First-principles data

compound, symmetry, functional, average volume per atom [Å³/atom], lab value
SrSi2, P4132, DFT (r2SCAN), 23.3, volume = 23.04 Å³/atom (diffraction)
Ru4Al3Ge, Im-3m, DFT-PBE, 13.6, -